First-principles data

PBE0 run on tetragonal CoSc2 [I4/mcm] finished: spin moment of Sc = 0.01 μB, spin moment of Co = 1.58 μB
GGA-PBEsol run on hexagonal InSc3 [P63/mmc] finished: spin moment of Sc = 0.32 μB [lab value: ordered moment 0.066 μB (for Sc, magnetisation)]
GGA-PBE run on ScNi2 [Fd-3m] finished: spin moment of Sc = 0.00 μB, spin moment of Ni = 0.00 μB
HSE06+D3 run on C15 Co2Sc finished: spin moment of Sc = 0.41 μB, spin moment of Co = 1.89 μB
RPBE run on hcp Sc [P63/mmc] finished: spin moment of Sc = 0.31 μB
vdW-DF2 run on C14 ScFe2 [P63/mmc] finished: spin moment of Sc = 0.43 μB, spin moment of Fe = 1.77 μB
vdW-DF-cx run on hexagonal AlSc2 [P63/mmc] finished: spin moment of Sc = 0.00 μB